Computed values

1. Cs$_{5}$Ta$_{2}$Nb$_{3}$O$_{10}$F$_{10}$ (I4/m): r²SCAN, of the electrons alone, at long wavelengths double refraction 0.353, refraction index 1.844
2. In$_{4}$GeS$_{4}$ (Pa$\bar{3}$): r²SCANh, of the electrons alone, at long wavelengths double refraction 0.000, refraction index 2.645
3. InAlP$_{2}$ (Pna2$_{1}$): HSEsol, of the electrons alone, at long wavelengths double refraction 0.063, refraction index 2.853 [measured: InAlP2 (alloy, F-43m): refractive index = 2.9251 (film, at 1735.21 nm, spectroscopic ellipsometry at 1.735 µm)]
4. BiTa$_{7}$O$_{19}$ (P$\bar{6}$c2): r²SCANh, of the electrons alone, at long wavelengths double refraction 0.053, refraction index 2.268